Calculated properties

We ran r²SCAN on rhombohedral Ca2O8P2Sr (R-3m, No. 166) and found that its formation energy per atom is -3.12 eV atom⁻¹. We ran an independent-particle absorption spectrum (r2SCAN, shifted to HSE06's gap) on tetragonal BeHg3S4 (I-42m, No. 121) and found that its calculated offset of the absorption edge above E_g is 0.04 eV. When Rb2TlSbBr6 (Fm-3m) is calculated with HSE, the calculated min. direct gap is 1.25 eV. When Mg4Pt2Ag (R-3m) is calculated with r²SCAN, the degree of current spin polarization (negative when minority-spin dominated) is 0.00 %, the minimum directional plasma frequency is 4.72 eV, the largest principal value of the plasma frequency tensor is 6.03 eV, the ρ_0λ is 13.2 10⁻¹⁶ Ω m², the best-axis ρλ product is 12.0 10⁻¹⁶ Ω m² and the highest ρλ among the transport axes is 16.5 10⁻¹⁶ Ω m². When Sn2Te3 (R-3m) is calculated with rev-vdW-DF2, the formation energy per atom is -0.21 eV atom⁻¹. When Lu2O5Si (C2/c) is measured, the optical gap is 6.6 eV (8 K). When LSO (Lu2O5Si) is calculated with HSE, the calculated VBM–CBM gap is 6.25 eV. When orthorhombic As3GeInZn(011) surface (C222, No. 21) is calculated with r²SCAN, the valence band maximum below the vacuum level is 5.04 eV. When orthorhombic HfO3Rb2 (Pnma, No. 62) is calculated with r²SCAN, the G-modulus is 22 GPa and the modulus of elasticity in tension is 58 GPa. We ran HSE on monoclinic CuGaMnS3 (Cm, No. 8) and found that its calculated min. direct gap is 2.06 eV and its calculated band gap including spin-orbit coupling is 2.05 eV. We ran r2SCAN+rVV10 on orthorhombic CsNb2S4 (Pnnm, No. 58) and found that its b-axis plasma energy ħω_p is 0.16 eV, its Drude plasma frequency for E ∥ c is 2.45 eV and its largest principal value of the plasma frequency tensor is 2.68 eV. When Zr2S (Pnnm) is calculated with r²SCAN, the compression modulus is 136 GPa. We ran r²SCAN on tetragonal Ga11S16(001) surface (P-4m2, No. 115) and found that its surface energy γ is 0.24 J m-2. We ran Boltzmann equation in PET-MAD, on a structure that the potential relaxed and DFT didn't on monoclinic CaO8Te3 (C2/c, No. 15) (temperature: 300) and found that its average κ_L at room temperature (MLIP, BTE) is 3.90 W/mK, its maximum directional lattice thermal conductivity κ_lat at room temperature (BTE with MLIP force constants) is 5.17 W/mK, its lattice thermal conductivity along the least conductive direction at room temperature (BTE, machine-learned potential) is 2.68 W/mK, its ratio of κ_L along the most conductive direction to that along the least conductive at room temperature (Boltzmann transport, ML interatomic potential) is 1.93, its average isotopically pure lattice thermal conductivity at room temperature (BTE, machine-learning potential) is 3.93 W/mK and its average phonon linewidth-to-frequency ratio at room temperature from the Boltzmann transport equation with a machine-learned interatomic potential is 1.75 %. When BaSnP (P4/nmm) is calculated with r²SCAN, the compression modulus is 38 GPa. We ran Boltzmann equation in r2SCAN+U, with Mg's mass set to 87.6 on rhombohedral MgNi4O8 (R-3m, No. 166) (temperature: 600, mass of: Mg, mass: 87.6) (remark: without scattering by spins) and found that its lattice thermal conductivity along the b axis at 600 K (BTE, r2SCAN+U) with the atomic mass of one element modified is 12.99 W/mK and its r²SCAN+U Boltzmann transport lattice thermal conductivity κ_lat along c at 600 K with one element assigned a different mass is 3.83 W/mK. We ran HSE on rhombohedral O6Sc3V (R-3, No. 148) and found that its calculated VBM–CBM gap is 2.92 eV. Experiment gives ZnSe (F-43m) a band gap of 2.6 eV (cubic) and a density of 5.27 g/cm³ (zincblende). We ran HSE on zinc-blende ZnSe (F-43m) and found that its calculated min. direct gap is 2.33 eV, its crystallographic density D_x is 5.17 g/cm^3 and its energy relative to competing phases is -540 meV atom⁻¹. When hexagonal AsFeMn (P-62m, No. 189) is calculated with r²SCAN, the G-modulus is 48 GPa and the modulus of elasticity in tension is 121 GPa. We ran r²SCAN on orthorhombic Co2In5Sc2Zr2(100) surface (Pbam, No. 55) and found that its surface energy γ is 0.82 J m-2. When tetragonal AgCu5 (P4/mmm, No. 123) is calculated with r²SCAN, the formation energy per atom is 0.06 eV atom⁻¹. When Sr2Ge (Fm-3m) is calculated with TASK, the calculated difference between the minimum direct gap and the fundamental gap with the TASK functional is 0.00 eV. Experiment gives Ga2O3 (R-3c) a band gap of 5.1 eV (α, corundum). When corundum-type Ga2O3 is calculated with HSE, the calculated VBM–CBM gap is 4.62 eV. We ran r2SCAN+rVV10 on rhombohedral Pb3SnTe4 (R-3m, No. 166) (temperature: 300) and found that its lattice contribution to the thermal conductivity at room temperature, maximized over direction (Boltzmann equation, r2SCAN functional) is 1.04 W/mK, its Tr(κ_L)/3 of the isotopically pure material at room temperature (BTE, r2SCAN functional) is 1.04 W/mK, its 4-phonon to total scattering rate ratio for heat-carrying modes (phonon BTE, r2SCAN, 300 K) is 18.8 %, its thermal-conductivity-weighted median phonon mean free path at room temperature from r2SCAN BTE calculations is 2.8 nm, its a-axis lattice thermal conductivity at room temperature (r2SCAN, phonon BTE) is 1.04 W/mK and its b-axis κ_l at room temperature obtained by solving the BTE with the r²SCAN functional is 1.04 W/mK. When monoclinic Dy2O5V (P2_1/c, No. 14) is calculated with r2SCAN+U (remark: 4f moments left out), the magnetic moment per atom is 0.00 μB per atom. When orthorhombic Cd9La11Ru4 (Cmmm, No. 65) is calculated with r²SCAN (remark: the magnetic order is undecided), the maximum magnetic moment on an individual atom is 0.17 Bohr magnetons, the magnetic polarization J is 0.02 T, the absolute value of the spin polarization at E_F is 2 % and the ferromagnetic stabilization energy relative to the lowest competing magnetic order is 0.0 meV per magnetic atom. When AgInGeSe4 (I-4) is calculated with r2SCAN's bands fitted to HSE06's (with spin-orbit coupling), the SOC-included HSE06 gap of the input bands is 1.81 eV. When defect chalcopyrite Ga2HgSe4(103) surface is calculated with r²SCAN, the surface energy γ is 0.45 J m-2. We ran r²SCAN on tetragonal As2MgO4(110) surface (P4_2/mbc, No. 135) and found that its valence band maximum below the vacuum level is 6.17 eV. We ran phonons alone in r2SCAN, at 300 K on orthorhombic Ga2Zr (Cmmm, No. 65) and found that its electron mean free path λ at room temperature (r2SCAN) is 9.4 nm. When LiAsO3 (R3c) (no spin) is calculated with HSE06+D3, the calculated VBM–CBM gap is 3.82 eV. When cubic Al2OV3 (P4_132, No. 213) is calculated with r²SCAN, the average volume per atom is 12.3 Å^3/atom. We ran GGA-PBEsol on hexagonal CuIn3Zr5 (P6_3/mcm, No. 193) and found that its formation energy per atom is -0.29 eV atom⁻¹.